| compound | space group | case | experiment | functional | remark | theoretical band gap [eV] |
|---|---|---|---|---|---|---|
| Nb6MoRh intermetallic | Cmmm, no. 65 | - | - | HSE06 | - | 0.00 |
| Zr2TiAu intermetallic | P4/mmm, no. 123 | +1.6% biaxial strain in the (100) plane, other dimensions held | - | PBEsol | - | 0.00 |
| Zn3S2Se | R3m, no. 160 | +4.5% biaxial strain in the (0001) plane, other dimensions held | - | LDA | - | 1.43 |
| Ba2SrH3O3Br3 | R3, no. 146 | +1% uniaxial strain along [11-20] | - | BEEF-vdW | - | 4.41 |
| lithium oxide (Li2O) | Fm-3m, no. 225 | +2.4% biaxial strain in the (110) plane, other dimensions held | unstrained Li2O (Fm-3m): band gap = 8.0 eV | r2SCAN+D3(BJ)-ATM | - | 5.65 |
| lanthanum platinum iodide (LaPtI) | P-3m1, no. 164 | +0.75% biaxial strain in the (0001) plane | - | HSE06+D3 | - | 1.33 |
| PtAu2 intermetallic | C2/m, no. 12 | -1.2% uniaxial strain along [100] | - | r2SCAN | - | 0.00 |
| BeZnTe2 | P-4m2 | +1.5% uniaxial strain along [001], other dimensions held | - | SCAN | - | 1.94 |
| BiAlPAs | P-4m2, no. 115 | - | - | MN12-SX | - | 0.00 |
| Y4Fe4BC3 | I4mm, no. 107 | - | - | PBEsol | - | 0.00 |
| r-BN | R3m | +3% uniaxial strain along [11-20], other dimensions held | unstrained BN (3-layer polytype, R3m): optical gap = 5.95 eV (8 K, micro-photoluminescence) | HSE06 | - | 5.20 |
| TiWCoCu intermetallic | Pmmm, no. 47 | - | - | HISS | - | 0.00 |
| SnPtS2Te2 | P2/m, no. 10 | -1.2% uniaxial strain along [100] | - | HSE06+D3(BJ) | doubtful: the gap is so narrow that the bands may be crossed or inverted | 0.10 |
| alpha-GeSe | - | -1.5% biaxial strain in the (001) plane | unstrained GeSe (orthorhombic, Pnma): band gap = 1.16 eV | rVV10 | - | 0.86 |
| InGa3P3As | Amm2 | +1% uniaxial strain along [001], other dimensions held | - | HSE06 | - | 1.63 |
| In2GaAlO6 | P-6m2 | +2.4% biaxial strain in the (0001) plane, other dimensions held | - | r2SCAN | - | 2.09 |
| ordered Sn0.125Ge0.875 | I-42m, no. 121 | - | Sn0.125Ge0.875 (alloy, Fd-3m): band gap = 0.46 eV (film, 295 K, photoluminescence peak) | r2SCAN | - | 0.00 |
| barium aluminum oxide (Ba2Al2O5) | C2/m, no. 12 | - | - | DD-RSH-CAM | - | 6.83 |
| ordered Si0.75Ge0.25Cl2 | Pm, no. 6 | - | - | LDA | - | 1.68 |
| RuSi | Pnma | - | RuSi (P213): band gap = 0.26 eV (electrical transport) | LAK | - | 0.00 |
| Sr2MnHgO2Se2 | Cm, no. 8 | - | - | HSEsol | - | 1.88 |
| tetragonal KN3 | - | - | - | HSE06 | - | 5.53 |
| SiTe2 | I-42d | - | - | r2SCANh | - | 1.83 |
| rutile SnO2 | - | -1% uniaxial strain along [001] | SnO2 (P42/mnm): band gap = 3.7 eV (n-type) | LDA | - | 0.96 |